At the GGA-PBEsol level, CuInSn6 (R-3) (-3.6% uniaxial strain along [1-100]) shows a stress along the uniaxial loading direction (positive for tension) of 0.114 GPa. At the GGA-PBEsol level, M-GdNbO4 shows a total magnetic moment per atom of 1.2 Bohr magnetons per atom. At the HSE06+D3(BJ) level, VTi2S2Se4 (P3m1) (on the lattice of TaTi2S2Se4) shows a density of states within about 0.2 eV of the Fermi energy of 0.068 states/eV per atom, a spin polarization near the Fermi level of 39.97 % and a maximum spin magnetic moment on a single atom of 1.320 Bohr magnetons. At the r²SCAN level, Lu2Se3 (R-3) (lattice fixed to that of Sc2Se3) shows an electron band mass of 0.49 m_e. At the GW (G0W0@r2SCAN) level, InB3N2As2 (Pmm2) shows a calculated energy band gap of 0.5 eV. According to PBE+U, Cs2KNi2F7 (I4/mmm) has a total magnetic moment per atom of 0.0 Bohr magnetons per atom. At the rev-vdW-DF2 level, Hf3PtSe8 (P-1) (P-1 ordering) shows an energy relative to the C2/m ordering of 24.50 meV atom⁻¹. According to HSE06+D3, C7H9N (C2/c) (at 1.5 GPa) has a largest N–ligand distance in the first coordination shell of 1.329 angstrom and a volumetric change of -10.13 %. According to HISS, Nb2Ni (Fmmm) has a density of states within about 0.2 eV of the Fermi energy of 0.590 states/eV per atom and a Fermi velocity averaged over the Fermi surface of 5.847 10⁵ m/s. At the MACE-MPA-0 (machine-learned potential) level, Sc3Nb3Rh4In6 (Amm2) shows a volume per atom of 19 A^3/atom. According to HISS, C34H20F4O2 (P-1) (at 1.5 GPa) (remark: doubtful) has an electron band mass of 2.26 m_e. According to HSE, Pd8InSn2 (C2/m) (lattice fixed to that of Au8InSn2) has a density of states within about 0.4 eV of the Fermi energy of 0.351 states/eV per atom. According to rVV10, C5H6N2O4 (P-1) has a volume per atom of 9 A^3/atom. In experiments on C5H6N2O4 (P-1), the volume is 9.88 Å³/atom (293 K, diffraction). At the rVV10 level, ZrVS4 (P-3m1) shows a density of states within about 0.2 eV of the Fermi energy of 0.353 states/eV per atom, a spin polarization near the Fermi level of 89.78 %, a maximum spin magnetic moment on a single atom of 1.147 Bohr magnetons, a magnetocrystalline anisotropy energy (positive for an easy axis) of -0.008 meV atom⁻¹, a MCA energy density (+ easy axis, − easy plane) of -0.061 MJ/m³ and an atomic orbital magnetic moment (most magnetic element) of -0.015 Bohr magnetons. According to GGA-PBEsol, ZnGeO3 (Amm2) (remark: doubtful) has a calculated energy band gap of 1.3 eV. According to r²SCAN, YCr2Si2 (I4/mmm) (-2% equibiaxial strain in (001)) has a density of states within about 0.2 eV of the Fermi energy of 0.382 states/eV per atom and a maximum spin magnetic moment on a single atom of 2.451 Bohr magnetons. At the HSE level, SnAt2 (R-3m) shows a calculated lowest direct bandgap of 1.536 eV. At the SCAN level, K3GaP2 (C2/c) shows a calculated energy band gap of 1.6 eV. According to SevenNet-l3i5 (machine-learned potential), Re5In (Cmmm) has a volume per atom of 16 A^3/atom. According to HSE, Ba2PtHgN (P4/mmm) has a single-crystal elastic constant C33 of 223.6 GPa, a single-crystal elastic constant C44 of 22.54 GPa, a polycrystalline Poisson's ratio ν (Hill average) of 0.313, a polycrystalline longitudinal sound velocity of 3.228 km/s, a polycrystalline shear wave velocity of 1.685 km/s and a Debye temperature (elastic) of 188.1 K. At the HSE level, Be2Si2BiAs3 (C2) shows a formation energy per atom of -0.1 eV per atom. At the PET-OMAD-S (machine-learned potential) level, Cd2OTe (I-42d) (+0.75% equibiaxial strain in (100)) shows an energy relative to the unstrained structure of 0.231 meV atom⁻¹ and a mean biaxial stress (tension positive) of 0.242 GPa. According to r²SCAN, ordered Hg0.5Zn0.5Se0.25Te0.75 (P-4m2) (remark: doubtful: the gap is so narrow that the bands may be inverted) has an electron band mass of 0.03 m_e. At the MEAM (force field) level, Mn5Fe2Co3 (P4/mmm) (+2% biaxial strain in the (100) plane, other dimensions held) shows an energy relative to the unstrained structure of 9.575 meV atom⁻¹ and a mean biaxial stress (tension positive) of 6.299 GPa. At the DFT-LDA level, Hf3Mo2C2N3 (R3m) shows a density of states within about 0.2 eV of the Fermi energy of 0.375 states/eV per atom. According to GGA-PBEsol, MnPt2Co3 (C2/m) has a shortest Mn–neighbor distance in the first coordination shell of 2.552 angstrom and a largest Mn–ligand distance in the first coordination shell of 2.612 angstrom. At the HSE level, AlB2N2Sb (Imm2) (remark: doubtful: it relaxed to a cell whose proportions differ from the given one's by over 8%) shows a density of states within about 0.2 eV of the Fermi energy of 0.167 states/eV per atom. According to r²SCAN, Os4Ni5 (I4/mmm) has a calculated energy band gap of 0.0 eV. According to LAK, ScAgHfSe4 (Imma) (remark: doubtful: it includes the strain energy of another functional's geometry) has a formation energy per atom of -1.4 eV per atom. According to TASK, CO2 (P4_2/mnm) (at 0.5 GPa) has an electron band mass of 2.50 m_e. At the rSCAN level, ZrTiVN3 (P-3m1) (P-3m1-type order, 33% pairs of dissimilar atoms) (remark: doubtful: it includes the strain energy of another functional's geometry) shows a formation energy per atom of -1.7 eV per atom. At the HSE level, MgBe4SSe4 (R3m) (+3% biaxial strain in the (10-10) plane, other dimensions held) shows a calculated lowest direct bandgap of 3.493 eV.